Calculated properties

Formula  Space group  experimental value  Method  Remark  Result
MgZnO2  P3m1  -  MACE-MPA-0 (machine-learned potential)  -  shear modulus (Hill average) 43.37 GPa; Young's modulus (Hill average) 116.7 GPa; elastic constant C11 194.4 GPa; elastic constant C12 106.6 GPa; elastic constant C13 90.51 GPa; elastic constant C33 174.0 GPa
ordered Zn0.5Hg0.5Se  P-4m2, no. 115  -  DFT-PBE  doubtful  shear modulus (Hill average) 18.59 GPa; Young's modulus (Hill average) 49.54 GPa; elastic constant C11 77.67 GPa; elastic constant C12 27.24 GPa; elastic constant C13 41.88 GPa; elastic constant C33 66.18 GPa
AuBi2Sb2  Aea2, no. 41  -  MACE-MPA-0 (machine-learned potential)  -  shear modulus (Hill average) 3.83 GPa; Young's modulus (Hill average) 11.23 GPa
Ga2AlAs2P  I-4m2, no. 119  -  PET-MAD-S 1.6 (machine-learned potential)  -  shear modulus (Hill average) 42.47 GPa; Young's modulus (Hill average) 105.8 GPa; elastic constant C11 134.5 GPa; elastic constant C12 23.07 GPa; elastic constant C13 50.04 GPa; elastic constant C33 108.4 GPa
MnCo7  Pmm2, no. 25  -  MACE-MPA-0 (machine-learned potential)  -  shear modulus (Hill average) 84.94 GPa; Young's modulus (Hill average) 213.1 GPa; Poisson's ratio (Hill average) 0.255; longitudinal speed of sound in a polycrystal 5.387 km/s; transverse speed of sound in a polycrystal 3.091 km/s; elastic Debye temperature 460.8 K
rock-salt SnS  -  SnS (Pnma): shear modulus 23.11 GPa (polycrystal, 97% dense, ultrasonic speeds), Young's modulus 39.6 GPa (ultrasonic pulse echo), Poisson's ratio 0.37 (ultrasonic pulse echo)  PET-OMAD-S (machine-learned potential)  -  shear modulus (Hill average) 25.14 GPa; Young's modulus (Hill average) 66.43 GPa; elastic constant C11 150.2 GPa; elastic constant C12 17.84 GPa; elastic constant C44 11.36 GPa; Poisson's ratio (Hill average) 0.321
ordered Ba0.5Sr0.5NbO3  P4/mmm, no. 123  -  MACE-MPA-0 (machine-learned potential)  -  shear modulus (Hill average) 71.75 GPa; Young's modulus (Hill average) 187.6 GPa; Poisson's ratio (Hill average) 0.308; longitudinal speed of sound in a polycrystal 6.537 km/s; transverse speed of sound in a polycrystal 3.446 km/s; elastic Debye temperature 476.8 K
In4GaScN6  Cm, no. 8  -  PET-MAD-S 1.6 (machine-learned potential)  -  shear modulus (Hill average) 58.87 GPa; Young's modulus (Hill average) 155.3 GPa; Poisson's ratio (Hill average) 0.319; longitudinal speed of sound in a polycrystal 5.964 km/s; transverse speed of sound in a polycrystal 3.076 km/s; elastic Debye temperature 419.2 K
WMo2N3  P63/mmc, no. 194  -  PET-OMat-S (machine-learned potential)  -  shear modulus (Hill average) 219.2 GPa; Young's modulus (Hill average) 543.6 GPa; energy relative to the P-3m1 order -0.056 meV/atom
rock-salt LaAs  -  -  DFT-PBE  -  shear modulus (Hill average) 42.01 GPa; Young's modulus (Hill average) 104.1 GPa; elastic constant C11 154.3 GPa; elastic constant C12 22.64 GPa; elastic constant C44 30.85 GPa
wurtzite InP  P63mc  InP (F-43m): shear modulus 34 GPa, Young's modulus 89 GPa  GFN1-xTB (tight binding)  -  shear modulus (Hill average) 25.38 GPa; Young's modulus (Hill average) 67.67 GPa; elastic constant C11 103.0 GPa; elastic constant C12 52.46 GPa; elastic constant C13 43.18 GPa; elastic constant C33 126.6 GPa
Fe4PbSi3  R3, no. 146  -  MACE-MPA-0 (machine-learned potential)  -  shear modulus (Hill average) 57.53 GPa; Young's modulus (Hill average) 151.9 GPa; elastic constant C11 231.2 GPa; elastic constant C12 97.14 GPa; elastic constant C13 98.18 GPa; elastic constant C33 220.3 GPa